DFT results

According to r²SCAN+U, LiMnCl3 (R3c) has a formation enthalpy of -1.79 eV per atom. According to HSE06+D3, ScOF (No. 59) has a formation enthalpy of -3.95 eV per atom. According to r2SCAN, Fe4PdP (No. 164) has a magnetization M of 1.85 Bohr magnetons per atom. At the PBE level, TiVC2 (I41/amd) (compare: mixture) shows a volume per atom (PBE) of 9.53 Å^3/atom and a ΔEf (PBE) of -0.633 eV per atom. At the r2SCAN level, BaSr2Sb2 (No. 164) shows a formation enthalpy of -1.28 eV per atom. In experiments on Gd2O3 (Ia-3), the volume is 15.80 Å³/atom (293 K, diffraction). According to r²SCAN+rVV10, hexagonal Gd2O3 has a mean atomic volume of 14.0 Å^3/atom. According to r2SCAN, EuZn5 (No. 191) has a D_calc of 7.57 g/cm3, a formation energy with respect to competing phases of -23 meV per atom, a cohesive energy Ec of 1.88 eV per atom and a total DOS at the Fermi energy of 0.47 per eV per atom. At the r²SCAN+U level, Cs3Bi2Mn2O9 (No. 155) shows a mean atomic volume of 19.2 Å^3/atom.